## Ni$_3$PdGe$_4$ (Pm, monoclinic), 15 GPa
PBEsol results
density of states at the Fermi level: 0.241 states/eV per atom

## Al$_2$YLaO$_6$ (R32, rhombohedral), +1% (0001) biaxial strain, out-of-plane dimension fixed
HSE06@PBE results
calculated band gap: 6.70 eV

## ordered Si$_{2.5}$Ge$_{0.5}$N$_4$ (Pm, monoclinic), biaxial ε$_∥$ = +1%, (001) plane
PBE results
mean electron mass: 0.46 m_e

## In2PAs (P3m1)
r²SCAN results
volume: 27.1 Å³/atom

## SnTi$_2$Ba$_3$O$_9$ (P4/mmm, tetragonal), 4 GPa
optB88-vdW results
calculated band gap: 1.80 eV

## ZrSi2O6 (C222)
PBE0 results
calculated band gap: 7.46 eV

## YF3 (Pm-3m)
PBEsol results
remark: doubtful
hole mass (harmonic mean over directions): 4.394 m_e

## K2HfF6 (C2/c)
PBEsol results
remark: doubtful
hole mass (harmonic mean over directions): 7.617 m_e

## cubic SnMg$_2$, 1 GPa
PBE results
lattice constant a: 6.758 Å
density: 3.601 g/cm³
mean distance to the nearest neighbour: 2.926 Å
shortest distance from Mg to its first shell of neighbours: 2.926 Å
longest distance from Mg to its first shell of neighbours: 2.926 Å
change in volume: -2.299 %
expt.: SnMg2 (Fm-3m) at ambient pressure: a = 6.765 Å (300 K); SnMg2 (cubic, Fm-3m) at ambient pressure: density = 3.6 g/cm³ (298 K)

## zinc-blende GaP (F$\bar{4}$3m, cubic)
GW (G₀W₀@PBE) results
calculated smallest direct gap: 2.644 eV
expt.: smallest direct gap = 2.76 eV (E0 transition)

## Co$_9$EuSi$_4$ (I4/mcm, tetragonal)
PBE+U results
energy of formation: -0.41 eV/atom

## Ir$_4$ScGd (F$\bar{4}$3m, cubic)
PET-OMat-S (machine-learned potential) results
bulk modulus: 200 GPa

## ordered Sn$_{0.1}$Si$_{0.4}$Ge$_{0.5}$ (I$\bar{4}$, tetragonal), uniaxial [100] strain of -1%
PBEsol results
hole mass (harmonic mean over directions): 0.126 m_e
energy relative to the unstrained cell: 0.769 meV/atom
uniaxial stress, positive in tension: -1.053 GPa

## normal spinel In$_2$MgO$_4$, 10 GPa
PBEsol results
volume: 12.1 Å³/atom

## SnScSe$_2$I (I$\bar{4}$m2, tetragonal)
PBE results
lowest optical phonon at the zone centre (negative if imaginary): 27.02 cm⁻¹

## BaI$_2$ (P$\bar{6}$2m, hexagonal)
HSE06@PBE results
calculated band gap: 3.77 eV

## ZrHf$_2$S$_6$ (R$\bar{3}$, rhombohedral), biaxial ε$_∥$ = +2%, (0001) plane
PBE+D3(BJ) results
lowest optical phonon at the zone centre (negative if imaginary): 55.39 cm⁻¹

## AgNb (Cmmm, orthorhombic), in the unit cell of MoAg
PW91+SOC results
density of states within about 0.2 eV of the Fermi level: 0.848 states/eV per atom
mean Fermi velocity: 5.545 10⁵ m/s

## MnPt (P4/mmm), +3% biaxial strain in the (001) plane, other dimensions held
PBEsol results
remark: doubtful: the run may have ended in a false, metastable or unconverged electronic or spin state
density of states within about 0.4 eV of the Fermi level: 0.528 states/eV per atom
highest zone-centre vibration of the computed cell: 209.0 cm⁻¹
largest spin moment on one atom: 3.629 μB
energy relative to the unstrained cell: 27.91 meV/atom
mean in-plane stress, positive in tension: 10.19 GPa
expt.: unstrained MnPt (P4/mmm): ordered moment = 4.3 μB (for Mn, atomically ordered)

## Ru$_2$PS$_2$Br (P2$_1$, monoclinic), biaxial ε$_∥$ = +0.75%, (001) plane
LDA results
longest distance from Br to its first shell of neighbours: 2.672 Å
strain normal to the (001) plane: -0.345 %

## Ti$_3$VSi$_3$Ge (Pm, monoclinic)
PBEsol results
density: 5.150 g/cm³
mean distance to the nearest neighbour: 2.546 Å
lattice constant a: 4.302 Å
lattice constant b: 3.531 Å
lattice constant c: 7.472 Å
β of the conventional cell: 93.34 °

## InSc$_5$N$_6$ (P2/m, monoclinic), uniaxial [010] strain of -1%
PBE results
remark: without LO-TO splitting
top optical phonon: 627 cm-1

## Sr$_3$SiSe (P3m1, trigonal)
MACE-MPA-0 (machine-learned potential) results
remark: without LO-TO splitting
top optical phonon: 239 cm-1

## SrTi2HfO6 (R32)
PBE results
volume: 11.9 Å³/atom

## Cu$_2$Cs$_2$Cl$_3$Br$_3$ (Cm, monoclinic), +1.6% axial strain along [010] at fixed cross-section
PBEsol results
largest spin moment on one atom: 0.466 μB

## Sb$_2$Te$_3$, 2D form, isotropic in-plane strain of +1.5%
PBE+D3(BJ) results
calculated band gap: 0.64 eV

## Al$_2$Mn$_2$Li$_2$O$_7$ (P$\bar{3}$1c, trigonal)
r²SCAN results
largest spin moment on one atom: 3.660 μB

## Nb$_3$WTe$_8$ (Imm2, orthorhombic)
rev-vdW-DF2 results
energy of formation: -0.34 eV/atom

## L11 CuNi (R$\bar{3}$m, rhombohedral)
MACE-MPA-0 (machine-learned potential) results
remark: without LO-TO splitting
top optical phonon: 259 cm-1

## 1T-HfSe$_2$
PET-OMat-S+D3(BJ) (machine-learned potential) results
bulk modulus: 40 GPa

## ZnCdSSe (P3m1, trigonal)
PBEsol results
calculated smallest direct gap: 1.118 eV
expt.: Cd0.5Zn0.5S0.5Se0.5 (wurtzite, P63mc): band gap = 2.43 eV (film, 300 K, optical transmission)

## Ni$_3$MnGe$_2$O$_8$ (Pmc2$_1$, orthorhombic)
r²SCAN results
net moment: 0.00 μB/atom